Calculated properties

* indium gallium aluminum nitride (InGa3Al2N6) (Cm, #8): PET-OMat-S (machine-learned potential) volume per atom 12.0 A^3/atom
* tantalum chromium nitride (Ta2CrN3) (P-62m, #189), at 3 GPa: GGA-PBEsol a 5.042 Å, unit-cell parameter c 2.868 Å, mass per unit volume 11.99 g/cc, mean distance to the closest neighbouring atom 1.974 Å, distance from chromium to the closest atom in its first coordination shell 1.892 Å, first-shell Cr bond distance (max.) 1.892 Å
* V2GeO4F2 (Pnma), +2% biaxial strain in the (100) plane: GGA-PBEsol volume per atom 11.5 A^3/atom [experiment: unstrained V2GeO4F2 (Pnma): volume 11.33 Å³/atom (diffraction)]
* Pb2SeTe (P3m1, #156): DFT-LDA frequency of the lowest Γ-point optical mode (negative values denote imaginary frequencies) 29.67 cm-1
* NbN (I41md): GGA-PBEsol C33 654.2 GPa, C44 227.4 GPa, VRH Poisson's ratio 0.204, aggregate compressional wave velocity VP 8.980 km s⁻¹, transverse elastic wave velocity in the polycrystal 5.475 km s⁻¹, Debye temperature from elastic constants 818.2 K [experiment: NbN (hexagonal epsilon-NbN, P63/mmc): Poisson's ratio 0.272 (ceramic, 300 K, ultrasonic interferometry), longitudinal speed of sound 8.77 km/s (ceramic, 300 K, ultrasonic interferometry), transverse speed of sound 4.91 km/s (ceramic, 300 K, ultrasonic interferometry), Debye temperature 738 K (ceramic, 300 K, from elastic constants, ultrasonic interferometry)]
* Al2InBSb4 (R3m, #160): r²SCAN+D3(BJ)-ATM (remark: doubtful) density of states within about 0.2 eV of the Fermi energy 0.052 states/eV per atom
* cobalt hafnium oxide (CoHfO3) (R-3, #148): PET-OMat-S (machine-learned potential) GH 59.21 GPa, Young's modulus E in the Hill approximation 157.1 GPa, C11 274.2 GPa, C12 152.0 GPa, C13 88.74 GPa, C33 196.9 GPa
* HfVSe4 (Cmmm): DFT-LDA total magnetic moment per atom 0.17 μB/atom
* magnesium lanthanum titanium oxide (MgLa2TiO6) (P2_1/c, #14), biaxially strained by +3% in the (001) plane: PET-MAD-S 1.6 (machine-learned potential) volume per atom 12.6 A^3/atom [experiment: unstrained MgLa2TiO6 (P21/c): volume 12.10 Å³/atom (diffraction)]
* w-BN (P6_3mc, #186), biaxially strained by +1% in the (11-20) plane: HSE06@PBE theoretical Eg 6.53 eV [experiment: unstrained BN (hexagonal, P63/mmc): band gap 5.8 eV (298 K)]
* barium telluride (BaTe2) (I4/mcm, #140), (001) biaxial strain, ε∥ = +2%, ε⊥ = 0: GW (G₀W₀@PBE) theoretical Eg 1.10 eV
* ZnCdSeTe (R3m, #160), biaxially strained by +0.8% in the (0001) plane: PET-MAD-S 1.6 (machine-learned potential) volume per atom 29.0 A^3/atom
* B6N5P (R3, #146): GLLB-SC orientationally averaged effective hole mass (harmonic average) 1.185 m₀
* WSeTe, sheet: GGA-PBE (remark: doubtful) ionisation energy 4.55 eV
* intermetallic LuVHg (I4mm, #107): GGA-PBEsol (remark: not the ground state) mass per unit volume 11.58 g/cc, mean distance to the closest neighbouring atom 2.948 Å, a 3.586 Å, unit-cell parameter c 9.508 Å, ⟨dNN⟩ (Lu site, 12-fold coordination) 3.132 Å
* zirconium molybdenum chromium nitride (Zr2Mo5CrN8) (P2/m, #10): GGA-PBEsol density of states within about 0.4 eV of the Fermi energy 0.451 states/eV per atom